DFT results

Formula	Symmetry	Functional	Volume [Å³/atom]	observed
Na2PbNpBr8	P2/m, monoclinic	r²SCAN+U	34.6	-
Li2SrBr4	C2/m, monoclinic	r²SCAN+rVV10	29.8	-
VCoSi	F-43m, cubic	DFT-r2SCAN	13.0	VCoSi (Pnma): volume 12.23 Å³/atom (293 K, diffraction)
IrB3	P-6m2, hexagonal	DFT-r2SCAN	8.5	-